Relaxed structures from a DFT study of La on Bi's site in Bi2Te3 (R-3m)

They can include metastable forms and reference structures, such as a clean host or a free molecule. Learned potentials proposed many of the starting structures, and made any amorphous part.

A periodic cell (Bi19LaTe30), relaxed in r2SCAN+rVV10:
50
Lattice="-10.9873 3.8061 0 -2.1975 6.3435 -10.4599 -2.1975 -8.8809 -10.4599" pbc="T T T"
Bi -13.188 -0.004 -18.882
Bi -8.822 -0.034 -18.87
Te -13.212 2.501 -17.159
Te -11.027 -1.323 -17.138
Te -6.624 -1.306 -17.122
Te -8.884 2.438 -17.15
Te -13.177 -2.5 -14.269
Te -8.785 -2.496 -14.288
Te -4.368 -2.477 -14.278
Te -6.574 1.319 -14.287
Te -11.009 1.294 -14.229
Te -13.121 5.103 -14.215
Te -8.762 5.124 -14.242
Bi -6.592 -3.788 -12.556
Bi -8.825 0.027 -12.561
Bi -10.991 -3.79 -12.519
Bi -13.182 -0.006 -12.534
Bi -4.391 0.031 -12.531
Bi -6.582 3.813 -12.498
Bi -10.939 3.862 -12.488
Bi -13.177 7.626 -12.502
Te -8.791 -5.057 -10.481
Te -4.439 -5.082 -10.482
Te -10.999 -1.255 -10.477
Te -6.599 -1.258 -10.489
Te -10.981 6.348 -10.469
Te -6.599 6.322 -10.47
Te -8.758 2.518 -10.442
Te -4.387 2.535 -10.446
Te -13.162 2.595 -10.448
La -4.396 -2.536 -8.493
Bi -2.2 -6.361 -8.412
Bi -8.79 -2.556 -8.421
Bi -10.981 1.236 -8.381
Bi -8.804 5.037 -8.419
Bi -4.399 5.066 -8.411
Bi -6.568 1.266 -8.35
Bi -2.209 1.267 -8.34
Te -2.201 3.816 -6.654
Te -2.148 -3.898 -6.642
Te -8.791 -0.058 -6.643
Te -4.386 0.047 -6.557
Te -10.996 3.756 -6.636
Te -6.618 3.78 -6.65
Te -2.18 -1.245 -3.824
Te -8.769 2.579 -3.802
Te -4.38 2.597 -3.831
Bi -6.583 1.3 -2.052
Bi -2.217 1.261 -2.097
Te -0.015 0.007 -0.021

A periodic cell (Bi19LaTe30, charge +2), relaxed in r2SCAN+rVV10:
50
Lattice="-10.9873 3.8061 0 -2.1975 6.3435 -10.4599 -2.1975 -8.8809 -10.4599" pbc="T T T"
Bi -8.73 -0.106 -18.938
Bi -13.18 0.007 -18.87
Te -6.698 -1.478 -17.109
Te -10.96 -1.236 -17.124
Te -13.258 2.528 -17.125
Te -13.149 -2.513 -14.312
Te -8.819 -2.505 -14.259
Te -4.41 -2.467 -14.302
Te -10.944 1.361 -14.33
Te -13.207 5.152 -14.281
Te -6.649 1.187 -14.008
Bi -13.231 0.039 -12.709
Bi -10.905 3.918 -12.616
Bi -10.996 -3.83 -12.506
Bi -6.613 -3.821 -12.547
Bi -8.957 -0.024 -12.498
Bi -6.531 3.845 -12.514
Bi -13.17 7.606 -12.496
Bi -4.361 0.016 -12.45
Te -8.771 -5.061 -10.458
Te -4.374 -5.047 -10.54
Te -6.725 -1.24 -10.508
Te -4.391 2.511 -10.461
Te -12.977 2.609 -10.523
Te -6.595 6.327 -10.451
Te -10.946 6.367 -10.473
Te -8.831 2.545 -10.377
Te -2.234 6.335 -10.435
Te -11.088 -1.297 -10.291
La -4.354 -2.276 -8.799
Bi -8.982 -2.451 -8.516
Bi -2.36 -6.518 -8.39
Bi -10.864 1.402 -8.441
Bi -4.403 4.968 -8.39
Bi -8.783 5.116 -8.361
Bi -6.552 1.282 -8.303
Bi -2.163 1.31 -8.349
Te -5.838 -4.049 -6.593
Te -8.806 -0.034 -6.648
Te -4.339 0.058 -6.59
Te -10.985 3.803 -6.614
Te -6.63 3.771 -6.607
Te -2.18 3.807 -6.626
Te -2.986 -4.062 -6.498
Te -2.16 -1.258 -3.821
Te -6.501 -1.181 -3.841
Te -8.775 2.583 -3.794
Te -4.366 2.594 -3.842
Bi -6.584 1.304 -2.052
Bi -2.199 1.298 -2.122

A periodic cell (Bi37LaTe57), relaxed in r2SCAN+rVV10:
95
Lattice="-4.3949 10.1496 -10.4599 -15.3822 3.8061 0 -4.3949 12.687 10.4599" pbc="T T T"
Bi -17.596 12.678 -8.428
Bi -13.2 12.671 -8.438
Bi -8.806 12.681 -8.435
Te -4.398 7.608 -6.728
Te -15.384 11.418 -6.729
Te -10.986 11.422 -6.729
Te -6.598 11.411 -6.732
Te -17.589 15.216 -6.735
Te -13.21 15.19 -6.743
Te -8.792 15.207 -6.721
Te -13.189 17.765 -3.766
Te -10.99 6.359 -3.715
Te -6.601 6.356 -3.729
Te -17.578 10.167 -3.717
Te -13.19 10.169 -3.708
Te -8.799 10.162 -3.726
Te -4.402 10.174 -3.718
Te -15.382 13.972 -3.702
Te -10.998 13.972 -3.722
Te -6.587 13.98 -3.722
Te -17.574 17.775 -3.694
Te -8.771 17.767 -3.709
Bi -13.179 5.083 -2.025
Bi -8.784 5.083 -2.018
Bi -4.391 5.062 -2.043
Bi -15.375 8.893 -2.004
Bi -10.983 8.894 -2.016
Bi -6.595 8.892 -2.039
Bi -17.562 12.697 -2.036
Bi -13.172 12.698 -2
Bi -8.802 12.716 -2.046
Bi -19.769 16.525 -2.033
Bi -15.348 16.516 -2.002
Bi -10.976 16.514 -2.022
Bi -6.568 16.505 -1.998
Bi -17.558 20.31 -1.988
Bi -13.171 20.299 -2.029
Bi -8.776 20.307 -2.018
Te -10.991 3.805 0
Te -6.596 3.809 0.003
Te -2.204 3.809 0.001
Te -13.189 7.614 0.001
Te -8.79 7.614 0.009
Te -4.406 7.599 -0.001
Te -15.393 11.439 0.012
Te -10.976 11.417 0.008
Te -6.613 11.427 0.001
Te -17.565 15.245 0.022
Te -13.163 15.224 0.019
Te -8.79 15.233 0.004
Te -19.768 19.027 0.03
Te -15.362 19.044 0.03
Te -10.989 19.032 0.006
Te -21.97 22.837 0.012
Te -17.574 22.83 0.015
Te -13.181 22.831 -0.001
Te -8.791 22.83 0.002
Bi -15.402 6.324 2.023
Bi -11.011 6.329 2.018
Bi -13.202 10.146 2.017
La -4.412 10.144 1.953
Bi -10.981 13.948 2.033
Bi -13.197 17.744 2.039
Bi -8.811 17.758 2.033
Bi -19.785 21.566 2.043
Bi -15.38 21.566 2.041
Bi -11.005 21.557 2.034
Bi -6.627 6.335 2.07
Bi -17.579 10.142 2.056
Bi -8.801 10.119 2.069
Bi -15.377 13.929 2.079
Bi -6.587 13.969 2.081
Bi -17.594 17.783 2.095
Te -15.374 8.85 3.719
Te -11.019 8.872 3.712
Te -13.154 12.671 3.739
Te -8.788 12.674 3.747
Te -10.979 16.48 3.743
Te -6.606 16.515 3.744
Te -13.179 20.285 3.74
Te -6.661 8.823 3.822
Te -17.514 12.639 3.767
Te -15.372 16.485 3.761
Te -19.772 16.571 3.787
Te -17.563 20.33 3.756
Te -6.586 11.432 6.748
Te -17.576 15.228 6.74
Te -13.184 15.231 6.748
Te -8.793 15.224 6.736
Te -15.354 11.409 6.772
Te -10.988 11.419 6.751
Te -19.782 19.065 6.755
Bi -15.369 13.956 8.443
Bi -10.978 13.96 8.445
Bi -6.578 13.967 8.447

A periodic cell (Bi37LaTe57), relaxed in r2SCAN+rVV10:
95
Lattice="-4.3949 10.1496 -10.4599 -15.3822 3.8061 0 -4.3949 12.687 10.4599" pbc="T T T"
Bi -17.588 12.684 -8.41
Bi -13.193 12.682 -8.414
Bi -8.798 12.691 -8.417
Te -4.401 7.617 -6.692
Te -15.388 11.427 -6.686
Te -10.989 11.429 -6.693
Te -6.6 11.421 -6.695
Te -17.591 15.224 -6.695
Te -13.208 15.208 -6.693
Te -8.796 15.222 -6.68
Te -10.984 6.348 -3.754
Te -6.597 6.348 -3.758
Te -17.574 10.161 -3.754
Te -8.792 10.152 -3.76
Te -4.395 10.157 -3.755
Te -10.994 13.962 -3.756
Te -6.583 13.964 -3.757
Te -8.779 17.755 -3.751
Te -13.185 10.161 -3.744
Te -15.383 13.961 -3.743
Te -17.572 17.762 -3.738
Te -13.194 17.753 -3.737
Bi -4.395 5.057 -2.057
Bi -6.602 8.885 -2.051
Bi -8.807 12.709 -2.057
Bi -13.184 5.079 -2.042
Bi -8.792 5.075 -2.032
Bi -15.38 8.89 -2.018
Bi -10.989 8.887 -2.031
Bi -17.568 12.692 -2.048
Bi -13.181 12.691 -2.014
Bi -19.773 16.512 -2.047
Bi -15.35 16.511 -2.026
Bi -10.98 16.498 -2.022
Bi -6.58 16.502 -2.022
Bi -17.567 20.302 -2.008
Bi -13.183 20.299 -2.031
Bi -8.786 20.298 -2.041
Te -10.99 3.806 0.004
Te -6.595 3.803 0.001
Te -2.202 3.807 0.003
Te -13.186 7.614 0.005
Te -8.791 7.611 0.011
Te -4.402 7.596 0.001
Te -15.391 11.438 0.018
Te -10.986 11.422 0.005
Te -6.613 11.43 0.004
Te -17.57 15.238 0.018
Te -13.173 15.229 0.018
Te -8.787 15.231 0.004
Te -19.773 19.029 0.025
Te -15.366 19.033 0.025
Te -10.987 19.032 0.007
Te -21.971 22.838 0.007
Te -17.575 22.834 0.013
Te -13.18 22.84 0.003
Te -8.789 22.831 0.001
Bi -15.393 6.332 2.041
Bi -11.001 6.337 2.042
Bi -13.19 10.149 2.043
La -4.402 10.148 1.971
Bi -10.975 13.954 2.049
Bi -8.803 17.765 2.046
Bi -10.996 21.565 2.049
Bi -6.618 6.339 2.078
Bi -17.57 10.148 2.078
Bi -8.8 10.128 2.081
Bi -15.371 13.939 2.089
Bi -6.584 13.973 2.087
Bi -17.586 17.784 2.095
Bi -13.191 17.755 2.054
Bi -19.781 21.575 2.056
Bi -15.376 21.572 2.052
Te -6.673 8.83 3.806
Te -15.375 8.86 3.764
Te -11.014 8.876 3.767
Te -17.509 12.646 3.806
Te -13.156 12.685 3.774
Te -8.789 12.682 3.782
Te -15.377 16.495 3.791
Te -10.984 16.491 3.772
Te -6.607 16.519 3.773
Te -19.777 16.578 3.808
Te -17.568 20.335 3.781
Te -13.184 20.302 3.774
Te -15.351 11.402 6.729
Te -10.984 11.411 6.713
Te -6.588 11.414 6.705
Te -17.573 15.221 6.702
Te -13.178 15.222 6.708
Te -8.787 15.219 6.703
Te -19.775 19.064 6.724
Bi -15.375 13.952 8.423
Bi -10.984 13.955 8.431
Bi -6.582 13.958 8.429

A periodic cell (Bi19LaTe30), relaxed in HSE06:
50
Lattice="-10.9873 3.8061 0 -2.1975 6.3435 -10.4599 -2.1975 -8.8809 -10.4599" pbc="T T T"
Bi -13.187 -0.013 -18.892
Bi -8.821 -0.039 -18.879
Te -11.024 -1.327 -17.177
Te -6.625 -1.305 -17.153
Te -8.89 2.428 -17.195
Te -13.222 2.488 -17.205
Te -8.782 -2.492 -14.252
Te -13.178 -2.495 -14.237
Te -4.376 -2.477 -14.246
Te -11.009 1.284 -14.175
Te -6.565 1.318 -14.25
Te -13.126 5.115 -14.171
Te -8.759 5.134 -14.199
Bi -8.819 0.029 -12.551
Bi -10.991 -3.789 -12.512
Bi -6.592 -3.787 -12.542
Bi -13.191 -0.004 -12.524
Bi -4.389 0.028 -12.518
Bi -6.581 3.816 -12.488
Bi -10.942 3.869 -12.481
Bi -13.182 7.638 -12.491
Te -8.792 -5.059 -10.482
Te -4.44 -5.079 -10.479
Te -11 -1.255 -10.48
Te -6.597 -1.258 -10.48
Te -10.98 6.348 -10.474
Te -6.6 6.322 -10.473
Te -8.759 2.523 -10.446
Te -4.386 2.536 -10.448
Te -13.163 2.594 -10.443
La -4.396 -2.536 -8.498
Bi -2.202 -6.364 -8.422
Bi -8.792 -2.562 -8.429
Bi -10.979 1.232 -8.392
Bi -6.563 1.269 -8.358
Bi -2.208 1.264 -8.35
Bi -8.805 5.033 -8.426
Bi -4.397 5.066 -8.419
Te -2.137 -3.906 -6.684
Te -8.785 -0.059 -6.685
Te -10.998 3.75 -6.671
Te -6.619 3.782 -6.684
Te -2.198 3.815 -6.691
Te -4.383 0.063 -6.585
Te -2.185 -1.24 -3.798
Te -8.773 2.581 -3.768
Te -4.378 2.594 -3.799
Bi -2.214 1.259 -2.09
Bi -6.586 1.31 -2.043
Te -0.012 0.004 -0.021

A periodic cell (Bi19LaTe30, charge +2), relaxed in HSE06:
50
Lattice="-10.9873 3.8061 0 -2.1975 6.3435 -10.4599 -2.1975 -8.8809 -10.4599" pbc="T T T"
Bi -8.721 -0.124 -18.949
Bi -13.182 0.001 -18.882
Te -10.955 -1.236 -17.161
Te -13.279 2.513 -17.16
Te -6.692 -1.461 -17.134
Te -8 2.246 -17.074
Te -13.154 -2.512 -14.282
Te -4.401 -2.474 -14.276
Te -10.964 1.344 -14.275
Te -8.819 -2.507 -14.219
Te -13.185 5.154 -14.216
Te -6.652 1.2 -13.987
Bi -13.244 0.036 -12.697
Bi -10.894 3.917 -12.613
Bi -10.997 -3.833 -12.5
Bi -6.608 -3.828 -12.538
Bi -8.948 -0.016 -12.499
Bi -6.532 3.851 -12.509
Bi -13.175 7.62 -12.486
Bi -4.37 0.02 -12.449
Te -8.769 -5.059 -10.458
Te -4.371 -5.06 -10.544
Te -6.733 -1.238 -10.505
Te -4.392 2.51 -10.462
Te -12.971 2.615 -10.525
Te -6.597 6.327 -10.455
Te -10.944 6.367 -10.478
Te -8.831 2.55 -10.379
Te -2.234 6.336 -10.436
Te -11.085 -1.295 -10.293
La -4.353 -2.288 -8.812
Bi -9.023 -2.437 -8.535
Bi -10.821 1.431 -8.472
Bi -2.364 -6.532 -8.408
Bi -2.165 1.305 -8.352
Bi -4.401 4.977 -8.391
Bi -8.774 5.114 -8.366
Bi -6.551 1.288 -8.312
Te -8.8 -0.025 -6.684
Te -2.18 3.803 -6.657
Te -4.35 0.079 -6.614
Te -10.976 3.81 -6.641
Te -6.623 3.773 -6.631
Te -3.023 -4.116 -6.527
Te -6.495 -1.16 -3.802
Te -2.181 -1.249 -3.777
Te -8.783 2.588 -3.765
Te -4.362 2.584 -3.822
Bi -2.199 1.304 -2.116
Bi -6.585 1.318 -2.045

A periodic cell (Bi19LaTe30), relaxed in DD-RSH-CAM:
50
Lattice="-10.9873 3.8061 0 -2.1975 6.3435 -10.4599 -2.1975 -8.8809 -10.4599" pbc="T T T"
Bi -13.19 -0.012 -18.887
Bi -8.82 -0.039 -18.875
Te -11.024 -1.329 -17.16
Te -8.882 2.429 -17.181
Te -13.224 2.489 -17.188
Te -6.625 -1.308 -17.132
Te -13.177 -2.493 -14.258
Te -8.779 -2.492 -14.27
Te -4.373 -2.475 -14.266
Te -6.565 1.321 -14.272
Te -11.013 1.281 -14.189
Te -13.121 5.115 -14.188
Te -8.76 5.138 -14.219
Bi -8.817 0.029 -12.556
Bi -10.992 -3.788 -12.516
Bi -6.588 -3.789 -12.548
Bi -13.192 -0.005 -12.527
Bi -4.388 0.029 -12.525
Bi -6.58 3.816 -12.495
Bi -10.94 3.867 -12.485
Bi -13.181 7.638 -12.497
Te -8.793 -5.057 -10.481
Te -4.439 -5.078 -10.479
Te -11 -1.254 -10.48
Te -6.597 -1.259 -10.485
Te -10.979 6.348 -10.473
Te -6.599 6.322 -10.473
Te -8.76 2.524 -10.443
Te -4.386 2.535 -10.448
Te -13.162 2.596 -10.445
La -4.394 -2.534 -8.488
Bi -2.205 -6.363 -8.419
Bi -8.791 -2.56 -8.424
Bi -10.983 1.231 -8.386
Bi -6.562 1.265 -8.353
Bi -8.807 5.033 -8.421
Bi -4.397 5.065 -8.414
Bi -2.212 1.262 -8.343
Te -2.146 -3.907 -6.663
Te -8.785 -0.06 -6.663
Te -11 3.747 -6.651
Te -6.62 3.778 -6.666
Te -2.2 3.812 -6.668
Te -4.385 0.055 -6.557
Te -2.183 -1.238 -3.821
Te -8.772 2.583 -3.789
Te -4.379 2.596 -3.823
Bi -2.214 1.262 -2.096
Bi -6.584 1.31 -2.049
Te -0.014 0.006 -0.021

A periodic cell (Bi19LaTe30, charge +2), relaxed in DD-RSH-CAM:
50
Lattice="-10.9873 3.8061 0 -2.1975 6.3435 -10.4599 -2.1975 -8.8809 -10.4599" pbc="T T T"
Bi -8.726 -0.118 -18.945
Bi -13.182 0 -18.875
Te -6.697 -1.46 -17.117
Te -10.955 -1.238 -17.139
Te -8.013 2.254 -17.062
Te -13.274 2.512 -17.141
Te -13.152 -2.51 -14.304
Te -4.402 -2.472 -14.297
Te -10.963 1.35 -14.3
Te -8.816 -2.507 -14.239
Te -13.187 5.157 -14.239
Te -6.649 1.195 -14
Bi -13.241 0.036 -12.703
Bi -10.892 3.916 -12.619
Bi -10.997 -3.831 -12.505
Bi -6.606 -3.829 -12.544
Bi -8.955 -0.016 -12.502
Bi -6.53 3.85 -12.514
Bi -13.174 7.621 -12.492
Bi -4.365 0.014 -12.449
Te -8.772 -5.059 -10.458
Te -4.371 -5.056 -10.542
Te -6.739 -1.236 -10.511
Te -4.389 2.511 -10.461
Te -12.968 2.612 -10.526
Te -6.596 6.328 -10.455
Te -10.945 6.364 -10.478
Te -8.83 2.548 -10.377
Te -2.233 6.337 -10.435
Te -11.088 -1.3 -10.291
La -4.358 -2.272 -8.801
Bi -9.007 -2.445 -8.523
Bi -10.842 1.417 -8.458
Bi -2.362 -6.528 -8.4
Bi -4.404 4.978 -8.387
Bi -8.778 5.113 -8.362
Bi -6.55 1.283 -8.306
Bi -2.167 1.3 -8.345
Te -8.803 -0.029 -6.665
Te -4.348 0.078 -6.579
Te -10.977 3.806 -6.622
Te -6.627 3.77 -6.614
Te -2.182 3.802 -6.637
Te -3.009 -4.104 -6.514
Te -6.494 -1.154 -3.822
Te -2.174 -1.248 -3.805
Te -8.779 2.591 -3.785
Te -4.36 2.583 -3.846
Bi -2.197 1.303 -2.122
Bi -6.582 1.32 -2.049
